DFT-LDA run on SrAl2HfO6 [R32] finished: volume = 9.9 Å³/atom
r²SCAN run on rocksalt ZrN, +4.5% biaxial strain in (110), no Poisson relaxation finished: lowest optical phonon at the zone centre (negative if imaginary) = 367.7 cm⁻¹
GGA-PBEsol run on anatase-type ZrO2 [I41/amd], -0.75% uniaxial strain along [001] finished: volume = 14.2 Å³/atom; vs experiment: unstrained ZrO2 (P21/c): volume 11.73 Å³/atom (298 K, diffraction)
GGA-PBE run on FeCo2Ni [P4/mmm] finished: density of states within about 0.2 eV of the Fermi level = 0.908 states/eV per atom, mean Fermi velocity = 3.338 10⁵ m/s, spin polarisation near the Fermi level = -55.96 %, largest spin moment on one atom = 2.639 μB
r²SCAN run on Ta₃HfCN₃ [Amm2] finished: energy of formation = -1.18 eV/atom
DFT-LDA run on CdHgSTe [R3m] finished: lowest optical phonon at the zone centre (negative if imaginary) = 19.10 cm⁻¹
PBE+D3(BJ) run on MgTe [P6₃/mmc] finished: calculated smallest direct gap = 0.645 eV; vs experiment: MgTe (F-43m): band gap 3.6 eV
GGA-PBE run on VSnS₂Se₂ [P-3m1] finished: density of states within about 0.2 eV of the Fermi level = 0.269 states/eV per atom, spin polarisation near the Fermi level = 76.83 %, largest spin moment on one atom = 1.487 μB
PET-OMAD-S (machine-learned potential) run on rock-salt TaC [Fm-3m], -1.6% biaxial strain in the (001) plane (remark: without LO-TO splitting) finished: top optical phonon = 619 cm-1
PET-OMAD-S (machine-learned potential) run on TiMoCSn [Pmm2] finished: energy of formation = 0.76 eV/atom
PET-OMat-S (machine-learned potential) run on Th2Zn [I4/mcm] finished: energy of formation = -0.13 eV/atom
PBE+D3(BJ) run on MoW₂TaS₈ [P3m1] finished: calculated band gap = 0.00 eV
r²SCAN run on WHfO₅ [Pmn2₁], (100) plane strained biaxially by -1% finished: mean electron mass = 0.75 m_e
GGA-PBE run on GeO2 [C2/c], +0.8% biaxial strain in the (001) plane finished: energy relative to the unstrained cell = 0.187 meV/atom, mean in-plane stress, positive in tension = 0.542 GPa
GGA-PBE run on ScInO₃ [C2/m], at the lattice parameters of InGaO₃ finished: calculated smallest direct gap = 3.278 eV
GGA-PBE run on AlBiO₃ [R3m] finished: volume = 11.4 Å³/atom
GGA-PBEsol run on InCu₂Ag [F-43m] finished: volume = 15.1 Å³/atom
GGA-PBE run on SnNiCu [I4/mmm] finished: elastic constant C33 = 176.2 GPa, elastic constant C44 = 59.40 GPa, Drude plasma energy (mean over directions) = 5.866 eV, Drude plasma energy (in the basal plane) = 6.431 eV, Drude plasma energy (along c) = 4.531 eV, resistivity times mean free path, ρλ (mean over directions) = 10.25 10⁻¹⁶ Ω m²
MACE-MPA-0 (machine-learned potential) run on AlGa₂InO₆ [Cm], ε_[001] = -1%, uniaxial finished: energy relative to the unstrained cell = 0.747 meV/atom, uniaxial stress, positive in tension = -2.109 GPa
HSE run on AgCuCs₆O₂ [P-6m2], (0001) plane strained biaxially by -1.5% (remark: doubtful: the k-points may have missed a band edge, or a crossing of bands) finished: calculated band gap = 2.30 eV
GGA-PBE run on Na2BiSbO6 [R3], -0.5% biaxial strain in the (0001) plane finished: calculated band gap = 1.58 eV
GGA-PBEsol run on GeSi₃ [Pmn2₁] finished: volume = 20.6 Å³/atom
r²SCAN run on CdAl7 [P4/mmm] finished: density of states within about 0.2 eV of the Fermi level = 0.381 states/eV per atom
r²SCAN run on AgSn [P63/mmc] (remark: doubtful) finished: mean Fermi velocity = 11.28 10⁵ m/s